Ag3CuCo2Sn2 in P-4m2 / vdW-DF-cx / net magnetization 0.18 μB per atom
Cs3Mn2F7 in I4/mmm / PBE+U / net magnetization 0.00 μB per atom
TiCo2As12 in C2/c / PBE / net magnetization 0.00 μB per atom
TiHf2NbO8 in Pmmm, biaxial ε∥ = -2.4%, (100) plane / SCAN / net magnetization 0.04 μB per atom
BiFeO3 in R3m / PBE / net magnetization 0.61 μB per atom [experiment: BiFeO3 (perovskite): saturation moment per atom = 0.01 μB (in a saturating field, 5 K, weak ferromagnetism of canted antiferromagnet, epitaxial film, SQUID magnetometry)]
Ba2ZnOsO6 in Fm-3m / WC / net magnetization 0.20 μB per atom
NiFe in C2/m, biaxial ε∥ = -0.75%, (100) plane / LDA / net magnetization 1.62 μB per atom [experiment: unstrained Fe0.5Ni0.5 (alloy, Fm-3m): saturation moment per atom = 1.69 μB (experimental value quoted from Swartzendruber et al.)]
TiCrO3 in R32, +2% biaxial strain in the (0001) plane / PBE / net magnetization 0.40 μB per atom
Ru2Co in P-3m1, in the unit cell of Ru2Pt / PBEsol / net magnetization 0.54 μB per atom
LiFe6SnGe3 in R3m / PBEsol (remark: doubtful) / net magnetization 0.87 μB per atom
FeCo3PdNi3 in P-4m2, +2.4% uniaxial strain parallel to [001] / r²SCAN+rVV10 / net magnetization 1.34 μB per atom
Cs2Fe5Sb4 in Cmcm / PBE / net magnetization 1.09 μB per atom
HfTiV2O8 in Cmm2, under biaxial strain of +2% in the (010) plane, other dimensions fixed / PBEsol / net magnetization 0.17 μB per atom
ZnFeCoO4 in P4122 / r2SCAN / net magnetization 0.00 μB per atom
rock-salt CoH / HSE06 / net magnetization 0.77 μB per atom
Cs2CuF6 in Fm-3m, -2% uniaxial strain along [111] / vdW-DF-cx / net magnetization 0.00 μB per atom
Cr3BTeO9 in P63 / PBE+U / net magnetization 0.64 μB per atom
FeZnTe2 in R3m / r2SCAN (remark: not the ground state) / net magnetization 0.94 μB per atom
La2MoFeSn2 in P-4m2 / PBE / net magnetization 0.35 μB per atom
FePd in P-6m2 / rVV10 / net magnetization 1.59 μB per atom [experiment: Fe0.5Pd0.5 (alloy, Fm-3m): saturation moment per atom = 1.604 μB]
MnFeBi in P-62m / SCAN / net magnetization 2.19 μB per atom
Cs2AgMn3F12 in R-3m / PBE+U / net magnetization 0.67 μB per atom
BaMnF5 in P212121 / r2SCAN / net magnetization 0.57 μB per atom
GdCuZn in Imm2 / PBE / net magnetization 2.42 μB per atom
FeNi2 in I4/mmm, biaxial ε∥ = +2.4%, (001) plane / LDA / net magnetization 1.31 μB per atom [experiment: unstrained FeNi2 (alloy, Fm-3m): saturation moment per atom = 1.444 μB (2 K, SQUID)]
MnBi2S4 in R-3m / LAK / net magnetization 0.71 μB per atom
Mn2AuAl in Pmmm, +1.5% biaxial strain in the (001) plane / PBEsol / net magnetization 1.53 μB per atom
Sr2RuNbO6 in C2/m, -2% uniaxial strain parallel to [010] / PBEsol / net magnetization 0.10 μB per atom
KScRu2O6 in Amm2, in the unit cell of KScHf2O6 / PBEsol / net magnetization 0.26 μB per atom
LiCrNbO4 in Imma / LDA / net magnetization 0.35 μB per atom
FeCoNi in P3m1, +1% biaxial strain in the (0001) plane / LDA / net magnetization 1.57 μB per atom [experiment: unstrained Fe0.3333Co0.3333Ni0.3333 (alloy, Fm-3m): saturation moment per atom = 1.7 μB (5 K, SQUID magnetometry)]
Sr2RuSnO6 in I4/m, +2.4% uniaxial strain parallel to [100] / PBE (remark: not the ground state) / net magnetization 0.20 μB per atom